Simulation summary

According to EAM (force field), Co2PtCu in P4mm has an elastic constant C44 of 86.53 GPa, a Poisson's ratio (Hill average) of 0.360, a longitudinal speed of sound in a polycrystal of 4.338 km/s, a transverse speed of sound in a polycrystal of 2.029 km/s and an elastic Debye temperature of 296.7 K. According to SevenNet-l3i5 (machine-learned potential), InSiO3 in P-31m, no. 162 (in the InGeO3 lattice) has an elastic constant C44 of 32.43 GPa, a Poisson's ratio (Hill average) of 0.267, a longitudinal speed of sound in a polycrystal of 5.694 km/s, a transverse speed of sound in a polycrystal of 3.211 km/s and an elastic Debye temperature of 429.4 K. At the r²SCAN level, RuPt6Ni in P4/mmm, no. 123 (in the RuIr6Ni lattice) shows a density of states within about 0.2 eV of the Fermi level of 1.183 states/eV per atom, a spin polarisation near the Fermi level of 4.61 %, a shear modulus (Hill average) of 123.1 GPa, a Young's modulus (Hill average) of 328.2 GPa, an elastic constant C11 of 458.5 GPa and an elastic constant C12 of 295.2 GPa. At the WC level, In3Al2P5 in R3m, no. 160 shows a hole mass (harmonic mean over directions) of 0.224 m_e. At the MACE-MPA-0 (machine-learned potential) level, Ca2Nb2O7 in C2/m, no. 12 (biaxial ε_∥ = +2%, (001) plane) shows a volume of 16.9 Å³ per atom. When unstrained Ca2Nb2O7 (Pna21) is measured, the volume is 12.72 Å³/atom (diffraction). According to HSE, UFe4Si4 in I4/m, no. 87 (biaxial ε_∥ = +2.4%, (001) plane) (remark: not the ground state) has a density of states within about 0.2 eV of the Fermi level of 0.263 states/eV per atom, a spin polarisation near the Fermi level of -19.29 % and a largest spin moment on one atom of 2.460 μB. According to r²SCAN, Co4Pd3Ni in Immm, no. 71 has a density of states within about 0.2 eV of the Fermi level of 0.698 states/eV per atom, a spin polarisation near the Fermi level of -69.73 % and a largest spin moment on one atom of 2.076 μB. At the WC level, Fe2InSi in P4/mmm, no. 123 shows a volume of 12.8 Å³ per atom.